Crystal	Symmetry	System	Method	Remark	Result	measured
CaCd₂P₂ (112̄0)	P3̄m1	6.5 Å film	PBE+D3(BJ)	-	ionization potential 4.46 eV	-
SnCSi₆	P4̄2m	-	DFT-LDA	-	crystallographic density D_x 3.425 g/cc; mean nearest-neighbour distance 2.139 Å; average distance from Sn to its 4 nearest neighbors 2.485 Å; average distance from C to its 4 nearest neighbors 1.988 Å	-
MgZnO₂ (112̄0)	P3m1	9.9 Å film	PBE0@PBE	-	electron affinity (EA) 3.12 eV	-
PbGeSi	C2	-	DFT (PBEsol)	-	average volume per atom 26.5 Å³/atom	-
GeSb₂Se₄	-	arsenic dopant on a selenium site (AsSe) (next to 3 Sb) in a sheet, under +2.4% of biaxial strain in its plane, 6.25% As	DFT-LDA	doubtful	net μ_spin per cell 0.059 Bohr magnetons; maximum local spin moment 0.005 Bohr magnetons	-
CdHgSeTe (112̄0)	P3m1	8.8 Å film	DFT-LDA	-	ionization potential 5.58 eV	-
TiCu	P4/mmm	(110) surface, 7.4 Å film	DFT-LDA	-	work function 4.11 eV	-
hexagonal CrSi₂ (0001)	-	8.5 Å film	DFT (PBEsol)	doubtful	theoretical E_g 0.00 eV	bulk CrSi2 (hexagonal C40, P6222): band gap = 0.4 eV (quoted from earlier experiments)
BaHfGe₂Cl	Cc	-	AM05	-	density of states N(E) averaged over approximately E_F ± 0.4 eV 0.388 states/eV per atom	-
perovskite CaSnO₃	-	-	DFT (PBE)	-	lattice parameter a 5.755 Å; cell parameter along the b axis 7.997 Å; lattice parameter c 5.577 Å; crystallographic density D_x 5.351 g/cc; mean nearest-neighbour distance 2.144 Å; minimum atomic pair distance r_min 2.095 Å	a = 3.92 Å (perovskite, cubic or pseudocubic perovskite cell, on the paper's own axes), density = 5.572 g/cm³ (perovskite type, X-ray cell volume)
Ta2Si	I4/mcm	-	PET-OMat-S (machine-learned potential)	-	average volume per atom 16.2 Å³/atom	-
LaIrGe₃ (1 0 0)	I4mm	11.2 Å film	rev-vdW-DF2	-	work function 4.05 eV	-
In₄PN₃	P4̄3m	-	PET-OMAD-S (machine-learned potential)	-	average volume per atom 17.7 Å³/atom	-
diamond-cubic Ge (0 0 1)	Fd3̄m	12.8 Å film, hydrogen-capped	DFT (PBEsol)	-	electron affinity (EA) 3.69 eV	-
Pt2Ni2GeSi	P3m1	(11-20) surface, 7.8 Å film	DFT (PBEsol)	-	density of states N(E) averaged over approximately E_F ± 0.2 eV 0.596 states/eV per atom	-
Ir₂PtNiSi₄	Pm	-	r2SCAN meta-GGA	-	density of states N(E) averaged over approximately E_F ± 0.4 eV 0.188 states/eV per atom	-
Fe3Al	-	(110) film, about 8 Å thick	r2SCAN meta-GGA	-	work function 4.73 eV	-
MoSSe	Cm	-	PBE+D3(BJ)	-	average volume per atom 18.4 Å³/atom	-
ZrSi2	Cmcm	neutral B interstitial, 30-atom cell, Si-rich	DFT (PBE)	-	defect formation energy 2.49 eV	-
SrTe₂O₆	Cmcm	-	DFT (PBEsol)	-	average volume per atom 14.1 Å³/atom	-
Li2TaNbO6	R3	-	MACE-MPA-0 (machine-learned potential)	-	formation energy per atom -2.76 eV/atom	-
WSTe	Cm	-	PET-OMAD-S+D3(BJ) (machine-learned potential)	-	average volume per atom 20.3 Å³/atom	-
Cu₂SnS₃ (0 1 0)	Cc	5.6 Å film	DFT-LDA	-	γ_surf 0.61 J/m²	-
CdHgSSe	R3m	neutral cadmium monovacancy (VCd), 28-atom cell	DFT (PBEsol)	doubtful: the moment doesn't fit the electron count, so bands are partly filled on this k-mesh	theoretical ε(lowest unoccupied) − ε(highest occupied) 0.000 eV	-